{"formula": "Pd4AuIn", "sg": "C2/m, monoclinic", "case": "at 12 GPa", "xc": "DFT (r2SCAN)", "unit-cell parameter a [Å]": 8.748, "lattice parameter b [Å]": 3.866, "c-axis length [Å]": 5.630, "calculated density [g/cm³]": 13.55, "mean nearest-neighbor separation [Å]": 2.755, "shortest In–X distance (X in the first shell) [Å]": 2.753}
{"formula": "BaPdZnGa", "sg": "Cm", "xc": "DFT (r2SCAN)", "unit-cell parameter a [Å]": 7.656, "lattice parameter b [Å]": 4.419, "c-axis length [Å]": 6.356, "calculated density [g/cm³]": 6.390, "mean nearest-neighbor separation [Å]": 2.755, "Ga–neighbour distance averaged over the 6 closest atoms [Å]": 2.601}
{"formula": "MgZn2O3", "sg": "I4/mmm", "case": "at 3 GPa", "xc": "DFT (r2SCAN)", "unit-cell parameter a [Å]": 2.992, "c-axis length [Å]": 12.68, "calculated density [g/cm³]": 5.940, "mean nearest-neighbor separation [Å]": 2.105, "shortest O–X distance (X in the first shell) [Å]": 2.093, "largest O–ligand distance in the first coordination shell [Å]": 2.128}
{"formula": "Sc2In2AlN5", "sg": "R3m", "xc": "DFT (r2SCAN)", "unit-cell parameter a [Å]": 3.180, "c-axis length [Å]": 38.59, "calculated density [g/cm³]": 6.140, "mean nearest-neighbor separation [Å]": 2.216, "shortest In–X distance (X in the first shell) [Å]": 2.293, "largest In–ligand distance in the first coordination shell [Å]": 2.324}
{"formula": "K2NaRhH6", "sg": "P-3m1, trigonal", "xc": "DFT (r2SCAN)", "unit-cell parameter a [Å]": 5.821, "c-axis length [Å]": 5.624, "calculated density [g/cm³]": 2.115, "mean nearest-neighbor separation [Å]": 1.942, "K–neighbour distance averaged over the 9 closest atoms [Å]": 2.855}
{"formula": "LaAu2Si2", "sg": "I4/mmm, tetragonal", "experimental value": "a = 4.337, c = 10.18 Å (diffraction)", "xc": "DFT (r2SCAN)", "unit-cell parameter a [Å]": 4.371, "c-axis length [Å]": 10.25, "calculated density [g/cm³]": 9.989, "mean nearest-neighbor separation [Å]": 2.641}
{"formula": "Ir4NiSi2", "sg": "R-3m, rhombohedral", "case": "+3% biaxial strain in the (0001) plane", "xc": "DFT (r2SCAN)", "unit-cell parameter a [Å]": 4.176, "c-axis length [Å]": 19.53, "calculated density [g/cm³]": 14.93, "mean nearest-neighbor separation [Å]": 2.419, "shortest Ni–X distance (X in the first shell) [Å]": 2.442, "largest Ni–ligand distance in the first coordination shell [Å]": 2.539}
{"formula": "GaAl4N5", "sg": "Immm, orthorhombic", "case": "-3% uniaxial strain along [010]", "xc": "DFT (r2SCAN)", "unit-cell parameter a [Å]": 2.908, "lattice parameter b [Å]": 3.952, "c-axis length [Å]": 14.56, "calculated density [g/cm³]": 4.917, "mean nearest-neighbor separation [Å]": 1.976, "shortest Ga–X distance (X in the first shell) [Å]": 1.976}